Simulation summary

Formula & Space group & Case & Functional & Remark & Result & measured \\
\hline
Be2TeSe & P-4m2 & - & G0W0 with spin-orbit coupling & - & calculated band-gap energy 3.01 eV & - \\
Nb2SiTe4 & P2_1/c, #14 & - & r2SCAN+rVV10 & - & E_f -0.56 eV/atom & - \\
TiIn3 & I4/mmm, #139 & - & r²SCAN & - & volume per atom 21.0 A^3/atom & - \\
La2O2Te & I4/mmm & - & DD-r2SCANH with spin-orbit coupling & - & calculated band-gap energy 3.08 eV & - \\
(2-1-11)-oriented ScGa3S6 surface & P3_1, #144 & - & r²SCAN & perhaps lowered by a distortion & E_surf 0.51 J m-2 & - \\
RuSbAs & P2_1/c, #14 & - & r2SCAN+rVV10 & - & volume per atom 18.9 A^3/atom & - \\
ThGeO4 & I4_1/amd, #141 & - & HSE06 & - & calculated smallest direct gap 5.99 eV & - \\
ordered NaIn0.5Al0.5Sn2 & Cc, #9 & temperature: 900, bands: hse06, carriers: electrons, doping: 19 & strained cells' levels (r2SCAN, without spin-orbit coupling) & - & CBM deformation potential E_def 0.7 eV & - \\
Ba2CeTcO6 & Fm-3m & - & GGA-PBEsol & - & modulus of rigidity 66 GPa; modulus of elasticity 172 GPa & - \\
(511)-oriented HgS2 surface & Pa-3, #205 & - & r²SCAN & - & E_surf 0.22 J m-2 & - \\
SrCu4Zn2 & Pnma, #62 & - & r²SCAN & - & E_f -0.09 eV/atom & - \\
Sc6Ni7Ga16 & Fm-3m, #225 & - & r²SCAN & - & D_calc 6.87 g/cm^3; E_hull (compound itself excluded from the hull) 76 meV per atom; atomisation energy per atom 4.07 eV/atom; DOS at EF 0.54 per eV per atom & - \\
Ti3SnO7 & P2_1/m, #11 & - & r2SCANh & without LO-TO splitting & highest-frequency Γ mode without LO–TO splitting 856 cm^-1 & - \\
Ir7PtBi6Sb3S7 & R3, #146 & gap: G0W0, wavelength: 248, period: 100, width: 30, height: 150 & r2SCAN+rVV10 with the gap of G0W0 from r2SCAN, with independent particles & - & index of refraction of the film at 248 nm 2.74; film k at 248 nm 2.67 & - \\
CmVO4 & P21/c & temperature: 300 & Boltzmann equation in r2SCAN+U & - & mean fractional phonon linewidth ⟨Γ/ω⟩ at T = 300 K from r²SCAN+U 3.3 %; wave-like tunneling fraction of the lattice thermal conductivity at 300 K from the Boltzmann transport equation with r2SCAN+U 18.91 % & - \\
GeIrSe & P2_1/c, #14 & - & G0W0 with the Wannier-Mott model (from r2SCAN) & estimated for the indirect exciton, with the direct one at 1.62 eV, and with the binding by the Wannier-Mott model & calculated optical gap E_opt from G_0W_0 plus the Bethe-Salpeter equation 1.33 eV & - \\
SrPt2S3 & P-4m2, #115 & temperature: 300 & Boltzmann equation in PET-MAD, on a structure that the potential relaxed and DFT didn't & - & κC/(κP + κC) at 300 K (phonon BTE, ML potential) 1.14 %; relative contribution of four-phonon processes to the scattering of heat-carrying modes at 300 K, from the Boltzmann transport equation with a machine-learned potential 8.8 %; Λ at κ_cum/κL = 0.5 (MLP-based phonon BTE, 300 K) 43.0 nm; 300 K lattice thermal conductivity (LTC) along a from the Peierls–Boltzmann equation using a machine-learned potential 8.34 W/(m K); phononic thermal conductivity κph parallel to the crystallographic b axis at 300 K from the BTE with a machine learning potential (MLP) 8.34 W/(m K); lattice thermal conductivity along [001] at 300 K obtained by solving the BTE with MLIP force constants 3.61 W/(m K) & - \\
B3N2 & I-43d, #220 & - & HSE06 & - & E_f -0.47 eV/atom & - \\
Ba3Hf4Ta4O21 & P3c1, #158 & - & r²SCAN & - & modulus of rigidity 74 GPa; modulus of elasticity 188 GPa & - \\
Ba8Sr2Mg2Ga2OsTa2W3O30 & Immm, #71 & - & r2SCAN+U & - & static relative permittivity 31.6 & - \\
RhWO4 & Cmmm, #65 & - & r2SCAN+U & - & volume per atom 10.9 A^3/atom & - \\
K3CuO3 & P-1, #2 & temperature: 300 & Boltzmann equation in PET-MAD, on a structure that the potential relaxed and DFT didn't & - & κC/(κP + κC) at 300 K (phonon BTE, ML potential) 23.43 %; relative contribution of four-phonon processes to the scattering of heat-carrying modes at 300 K, from the Boltzmann transport equation with a machine-learned potential 16.1 %; Λ at κ_cum/κL = 0.5 (MLP-based phonon BTE, 300 K) 7.6 nm; 300 K lattice thermal conductivity (LTC) along a from the Peierls–Boltzmann equation using a machine-learned potential 1.62 W/(m K); phononic thermal conductivity κph parallel to the crystallographic b axis at 300 K from the BTE with a machine learning potential (MLP) 1.25 W/(m K); lattice thermal conductivity along [001] at 300 K obtained by solving the BTE with MLIP force constants 1.46 W/(m K) & - \\
Nd4Zn12PbSnGe4 & Pmm2, #25 & - & PBEsol, at 300 K with vibrations & - & mean atomic volume at T = 300 K from the PBEsol functional with lattice vibrations 19.39 A^3/atom & - \\
DyZnGa & P6_3mc, #186 & - & GGA-PBEsol & - & phonon contribution to the resistivity at T = 300 K along the best-conducting axis 14.06 uOhm cm; ρ_max/ρ_min over crystal directions 3.82; phonon-limited electrical resistivity at 77 K from the Ziman formula 3.21 uOhm cm; temperature coefficient of resistivity (TCR) due to electron-phonon scattering at 300 K 0.355 % per K; Drude relaxation time at 300 K 37.3 fs; plasma frequency (PBEsol) 2.65 eV & - \\
ZnGa2GeN4 & P-42m, #111 & - & DD-RSH-CAM with spin-orbit coupling & - & calculated band-gap energy 3.11 eV & ZnGa2GeN4 (alloy, P63mc): band gap = 3.02 eV \\
Tl2SrF4 & I4/mmm & - & r²SCAN & - & lowest hole effective mass in any crystal direction 0.89 m₀; hole effective mass in the heaviest direction 3.40 m₀; valence-band DOS effective mass 5.66 m₀; energy separation to the next band at the valence band maximum 1.81 eV; closest approach in energy of the top valence band to the next lower band around the VBM 1.40 eV; depth of the highest opposite-spin valence state below the valence band maximum 0.00 eV & - \\
La2Cu2O5 & Pnma, #62 & temperature: 300 & Boltzmann equation in r2SCAN+U & - & mean fractional phonon linewidth ⟨Γ/ω⟩ at T = 300 K from r²SCAN+U 12.5 % & - \\
Hf2ZrC3 & P-3m1, #164 & - & r²SCAN & - & D_calc 10.57 g/cm^3; E_hull (compound itself excluded from the hull) 2 meV per atom; atomisation energy per atom 7.96 eV/atom; DOS at EF 0.12 per eV per atom & - \\
FeCoNi2 & I4/mmm & - & r²SCAN & - & volume per atom 10.9 A^3/atom & - \\
Ga5Al7O17 & Cm, #8 & - & r²SCAN & - & E_f -2.73 eV/atom & - \\
LiZnGaO3 & P2_1, #4 & - & HSE06 & - & volume per atom 11.2 A^3/atom & - \\
CuPt2TiO7 & P-1, #2 & - & r2SCAN+U & - & calculated smallest direct gap 1.15 eV & - \\